{"formula": "Sc2Zr3N6", "sg": "C2/m", "xc": "r²SCAN", "formation energy per atom [eV/atom]": -1.9}
{"formula": "BaLaCrTiO6", "sg": "F-43m", "xc": "r2SCAN+U", "formation energy per atom [eV/atom]": -3.3}
{"formula": "CsNbCl6", "sg": "Fm-3m", "xc": "PBE", "formation energy per atom [eV/atom]": -1.5}
{"formula": "Tl3SrBr5", "sg": "P2_12_12_1", "xc": "r2SCAN+rVV10", "formation energy per atom [eV/atom]": -1.4}
{"formula": "AgFe2OCl5", "sg": "Cm", "xc": "r2SCAN+U+rVV10", "formation energy per atom [eV/atom]": -1.0}
{"formula": "TiVOsSi", "sg": "F-43m", "xc": "PBE", "formation energy per atom [eV/atom]": -0.5}
{"formula": "FeNiP", "sg": "P-62m", "xc": "PBE", "formation energy per atom [eV/atom]": -0.5}
{"formula": "RbCuHgS2", "sg": "Cccm", "xc": "r2SCAN+rVV10", "formation energy per atom [eV/atom]": -0.6}
{"formula": "tsumoite (BiTe)", "xc": "PBE", "formation energy per atom [eV/atom]": -0.2, "experiment": "formation enthalpy -34 kJ/mol (298 K, EMF of concentration cells)"}
{"formula": "NdAu4Sb12", "sg": "Im-3", "xc": "r²SCAN", "formation energy per atom [eV/atom]": -0.1}
{"formula": "TlSe-type TlS", "xc": "r2SCAN+rVV10", "formation energy per atom [eV/atom]": -0.3, "experiment": "formation enthalpy -52.72 kJ/mol, or -0.2732 eV/atom (298 K)"}
{"formula": "SrTiF6", "sg": "R3", "xc": "PBE0", "formation energy per atom [eV/atom]": -3.8}
{"formula": "Cs3CoO4", "sg": "C2/m", "xc": "r2SCAN+U", "formation energy per atom [eV/atom]": -1.3}
{"formula": "CsCuZnP4", "sg": "I-4m2", "case": "spin-paired calculation", "xc": "r²SCAN", "formation energy per atom [eV/atom]": -0.3}
{"formula": "ordered Rb0.5K0.5VF3", "sg": "P6_3/mmc", "xc": "r2SCAN+U", "formation energy per atom [eV/atom]": -3.0}
{"formula": "CeThAsP", "sg": "I4_1md", "xc": "r²SCAN", "formation energy per atom [eV/atom]": -1.7}